crystal	space group	system	functional	remark	result	observed
Mn6BSi2	P-62m	spins ferromagnetic	SCAN	-	magnetization M 2.0 μ_B/atom	-
Ni2CoAl4	P4/mmm	-	MACE-MPA-0 (machine-learned potential)	without LO-TO splitting	highest-frequency Γ mode without LO–TO splitting 353 1/cm	-
6H-ZnS	-	+2% equibiaxial strain in (10-10), other strain components zero	Stillinger-Weber (force field)	-	E_strain 7.572 meV per atom; average of the two in-plane principal stresses (tension taken as positive) 2.946 GPa	-
Mo7Pt	P4/mmm	-	EAM (force field)	-	G_H 109.3 GPa; Young's modulus (Voigt–Reuss–Hill average) 286.4 GPa; elastic stiffness constant C11 397.1 GPa; elastic stiffness constant C12 188.6 GPa; elastic stiffness constant C13 172.5 GPa; elastic stiffness constant C33 404.3 GPa	-
Zr3Cr2C2N3	R3m	-	MACE-MPA-0 (machine-learned potential)	-	E_f -0.8 eV per atom	-
Pt5PdS12	C2/m	+1.6% uniaxial strain along [100], other dimensions held	rev-vdW-DF2	-	direction-averaged hole mass m_h (harmonic mean) 1.537 m_0; E_strain 2.561 meV per atom; uniaxial stress (+ tensile, − compressive) 2.668 GPa	-
Rh3Co4Ni	Pmm2	-	SevenNet-0 (machine-learned potential)	-	G_H 59.45 GPa; Young's modulus (Voigt–Reuss–Hill average) 162.4 GPa; polycrystalline Poisson's ratio ν (Hill average) 0.366; longitudinal sound velocity v_l (polycrystalline) 5.245 km s⁻¹; transverse sound velocity v_t of the polycrystalline aggregate 2.410 km s⁻¹; Debye characteristic temperature from elastic data 350.9 K	-
ordered Hg0.6Zn0.4S	Cm	-	PET-OMat-S (machine-learned potential)	without LO-TO splitting	highest-frequency Γ mode without LO–TO splitting 296 1/cm	-
B2 TiRu	Pm-3m	-	DFT (PBEsol)	-	density of electronic states g(E) within roughly 0.2 eV on either side of the Fermi level 0.254 states/eV per atom; average Fermi velocity 7.313 10⁵ m/s	-
ordered GaTe0.5Se0.5	P-6m2	-	PBE0	-	calculated energy gap 1.7 eV	GaTe0.5Se0.5 (alloy, monoclinic, C2/m): band gap 1.8 eV (nanostructure, photoluminescence)
Sb	Fm-3m	-	DFT-LDA	-	volume 26 Å³/atom	volume 24.49 Å³/atom (diffraction)
Cr4Zn2CN	P-3m1	-	r2SCAN meta-GGA	doubtful: the cells may be in different spin or electronic states, so their differences needn't come from the stated change	bulk elastic modulus 191 GPa	-
Pb3CdSe4	I4/mmm	at p = 8 GPa	r2SCAN meta-GGA	-	calculated energy gap 0.0 eV	-
C14H20MnN2S10	P-1	-	r2SCAN+D3(BJ)	-	volume 13 Å³/atom	-
Hg2ZnSeTe2	P3m1	at p = 6 GPa	AM05	doubtful	imaginary part of the refractive index at 589 nm 1.226	-
Pt4PdNi7	P-1	-	BEEF-vdW	-	density of electronic states g(E) within roughly 0.4 eV on either side of the Fermi level 1.405 states/eV per atom; DOS spin polarization near E_F -54.34 %; largest atomic spin magnetic moment 0.754 μB	-